r2SCAN meta-GGA predicts that rhombohedral K₂TiTe₃O₁₂ (R-3m, no. 166) has a crystal density of 4.51 g/cm³ and an atomization energy per atom of 4.31 eV/atom. a fit to the RPA's screening (on r2SCAN's bands) predicts that cubic perovskite strontium germanate has a range-separation parameter of the model dielectric function of 1.50 Å⁻¹. r2SCAN meta-GGA gives the (110) surface of Sr8Fe3N8 (C2/m) a specific surface energy of 0.82 J m⁻². r2SCAN0 predicts that rhombohedral Ca₈Pt₇TiF₄₈ (R-3, no. 148) has an E_f of -2.85 eV/atom. r2SCAN meta-GGA gives orthorhombic Zr₃Bi₂Te (Cmcm, no. 63) a mean atomic volume of 24.8 A^3/atom. r2SCAN meta-GGA gives a (14-50)-oriented surface of rhombohedral BaSnF₆ (barium hexafluorostannate) (R-3, no. 148) a specific surface energy of 0.35 J m⁻². r2SCAN+rVV10 predicts that orthorhombic CsHg₂ (Imma, no. 74) has a B0 of 16 GPa. r2SCAN meta-GGA predicts that tetragonal Cu₃FeS₄ (I-42m, no. 121) has a modulus of rigidity of 22 GPa and an E of 61 GPa. G0W0 with the Wannier-Mott model (from r2SCAN) predicts that orthorhombic MgCd₂Se₃ (Imm2, no. 44) (remark: with the binding by the Wannier-Mott model) has a calculated optical gap E_opt from G_0W_0 plus the Bethe-Salpeter equation of 2.54 eV and a lowest direct excitonic transition energy from G₀W₀ and the Bethe–Salpeter equation of 2.54 eV. HSE06 hybrid DFT gives orthorhombic LaMgH₅ (Cmcm, no. 63) a calculated electronic band gap of 2.43 eV. G0W0 from r2SCAN gives columbite magnesium niobate (start: r²SCAN) a lowest direct QP gap from one-shot GW starting from r2SCAN of 5.69 eV and a r2SCAN-based G0W0 direct–fundamental gap difference of 0.00 eV. As measured, it has an optical gap of 4.2 eV (single crystal, 15 K, optical absorption edge). r2SCAN meta-GGA gives orthorhombic GaAl₂N₃ (Cmc2₁, no. 36) an E_f of -1.30 eV/atom. r2SCAN+rVV10 predicts that hexagonal Zr₅Sn₄ (P6₃/mcm, no. 193) has a crystal density of 7.77 g/cm³, an energy above the lowest-energy combination of other phases of -41 meV per atom, an atomization energy per atom of 5.56 eV/atom and a density of states at the Fermi energy of 0.47 per eV per atom. r2SCAN+rVV10 gives triclinic LiMoS₂ (P-1, no. 2) a net magnetization of 0.00 μ_B/atom. r2SCAN meta-GGA gives a (110)-oriented surface of perovskite-type ScRh₃B a specific surface energy of 2.27 J m⁻². r2SCAN meta-GGA gives monoclinic Zr₁₅WSi₁₆ (Cm, no. 8) a modulus of rigidity of 100 GPa and an E of 246 GPa. HSE06 hybrid DFT predicts that monoclinic Zn₂TeO₅ (C2/c, no. 15) has a mean atomic volume of 11.2 A^3/atom. r2SCAN meta-GGA predicts that a (213)-oriented surface of tetragonal Nb₅Si₂As (I4/mcm, no. 140) has a specific surface energy of 2.09 J m⁻². r2SCAN meta-GGA gives cubic Sc₁₂Co₆Te (Im-3, no. 204) a largest atomic magnetic moment of 0.55 μ_B, a saturation magnetic polarisation Js of 0.03 T, a magnitude of the spin polarisation of the Fermi-level density of states of 42 % and a magnetic energy difference ΔE = E_other − EFM (lowest-energy other order) of 6 meV per magnetic atom. r2SCAN meta-GGA gives Y2ZnSi3 (Imm2) a net magnetization of 0.00 μ_B/atom. r2SCAN meta-GGA gives Sr2GdTaO6 (P21/c) a modulus of rigidity of 75 GPa and an E of 192 GPa. r2SCAN meta-GGA predicts that a (116)-oriented surface of tetragonal Mn₅Ga₂Al (I4/mmm, no. 139) has a specific surface energy of 1.53 J m⁻². r2SCAN+D4 gives a (10-1)-oriented surface of kermesite (antimony oxysulfide) an ionization potential of 5.50 eV. r2SCAN meta-GGA predicts that Dy2Cu3Ga (Cm) (remark: 4f moments left out) has a net magnetization of 0.00 μ_B/atom.